compound, space group, case, experiment, theory, volume [Å³ per atom]
NbGeSb, P4/nmm, -, -, rev-vdW-DF2, 19.8
tetragonal titanium diselenide, No. 141, -, TiSe2 (P-3m1): volume = 21.80 Å³/atom (diffraction), revTPSS, 21.9
tetragonal Cd2ZnS3, No. 119, -, -, PBEsol, 22.8
rock-salt NbC, Fm-3m, at 10 GPa, NbC (Fm-3m) at ambient pressure: volume = 11.16 Å³/atom (diffraction), PBEsol, 10.7
cubic PtCu2, No. 227, -, -, PBE, 13.1
blue gold (AuIn2), -, -2% uniaxial strain parallel to [110], unstrained AuIn2 (Fm-3m): volume = 22.91 Å³/atom (diffraction), PET-MAD-S 1.6 (machine-learned potential), 23.6
cubic KAlSi, No. 216, -, -, PET-OMat-S (machine-learned potential), 25.8
cubic boron arsenide, No. 216, under 5 GPa pressure, BAs (F-43m) at ambient pressure: volume = 13.63 Å³/atom (diffraction), GFN1-xTB (tight binding), 12.7
cubic LuBr2, No. 225, -, -, PET-OMat-S (machine-learned potential), 27.7
B11 TiAu, -, -, TiAu (Pm-3m): volume = 17.23 Å³/atom (diffraction), MACE-MPA-0 (machine-learned potential), 16.8
trigonal YAlN2, No. 156, -, -, PBEsol, 14.1
TiNi2Sn, Fm-3m, at 6 GPa, TiNi2Sn (Fm-3m) at ambient pressure: volume = 14.11 Å³/atom (diffraction), LDA, 12.9
rhombohedral MgCdSe2, No. 160, -, -, vdW-DF-C09, 27.8
HfMoN2, P-6m2, -, -, r²SCAN, 10.8
hexagonal HfTaNb2N4, No. 187, -, -, PBE, 11.1
delafossite CuAlO2, R-3m, -0.75% uniaxial strain along [11-20], unstrained CuAlO2 (R-3m): volume = 10.04 Å³/atom (diffraction), PBEsol, 9.9
hexagonal molybdenum monoboride, No. 187, -, MoB (I41/amd): volume = 10.23 Å³/atom (diffraction), PBE, 11.4
cubic rubidium sulfide, -, -, volume = 37.31 Å³/atom (diffraction), PBEsol, 37.6
AlH3, R-3c, -1% biaxial strain in the (10-10) plane, "unstrained AlH3 (Pnnm): volume = 9.52 Å³/atom (293 K, diffraction)", r²SCAN, 8.1
tetragonal ZnHgSe2, No. 115, -, -, SCAN, 25.6
half-Heusler lithium zinc phosphide, -, -, volume = 16.08 Å³/atom (diffraction), LDA, 14.6
tetragonal ZrWN, No. 129, -, -, r²SCAN, 14.5
tetragonal KMgP, No. 129, -, -, PET-MAD-S 1.6 (machine-learned potential), 25.0
C15 SrIr2, -, -, -, PBE, 19.4